DFT results

Crystal & Space group & Case & Method & Remark & Calculated minimum direct band gap [eV] & expt. \\
\hline
rhombohedral PbCd$_3$SeTe$_3$ & R3m & - & PBE0 & - & 2.441 & - \\
scheelite LuVO$_4$ & - & +0.8% equibiaxial strain in (001) & DD-RSH-CAM & - & 5.524 & unstrained LuVO4 (I41/amd): band gap 3.8 eV (single crystal) \\
CsRbPtC2 & P3m1 & - & HSE06 & - & 1.936 & - \\
hexagonal Na$_3$Sr$_3$Sb$_2$Bi & P$\bar{6}$2m & - & revM06 & - & 2.590 & - \\
rhombohedral AlInS$_3$ & R3m & - & HSE06+D3 & doubtful: two programs disagree under rev-vdW-DF2 & 2.845 & - \\
orthorhombic Nb$_2$O$_5$ & Pmma & - & r²SCAN & - & 2.489 & Nb2O5 (orthorhombic, Pbam): band gap 3.5 eV \\
orthorhombic LaHfNO$_2$ & Imma & at 2.5 GPa & r²SCAN & - & 2.723 & LaHfNO2 (Pnma) at ambient pressure: band gap 3.35 eV \\
triclinic ordered BeSn$_{0.5}$Ge$_{0.5}$P$_{0.5}$As$_{1.5}$ & P1 & using the Be$_2$SnPbPAs$_3$ cell parameters & GGA-PBEsol & - & 0.873 & - \\
orthorhombic ordered Sn$_{0.75}$Ge$_{0.25}$O$_2$ & Pmmm & - & GGA-PBEsol & - & 0.714 & - \\
monoclinic Ca$_2$LaSbO$_6$ & P2$_1$/c & - & GGA-PBEsol & - & 3.912 & - \\
MgZn6S6Se & R3m & - & revTPSS & - & 1.796 & - \\
C6N4 & P21/c & - & HSE06+D3(BJ) & - & 3.031 & - \\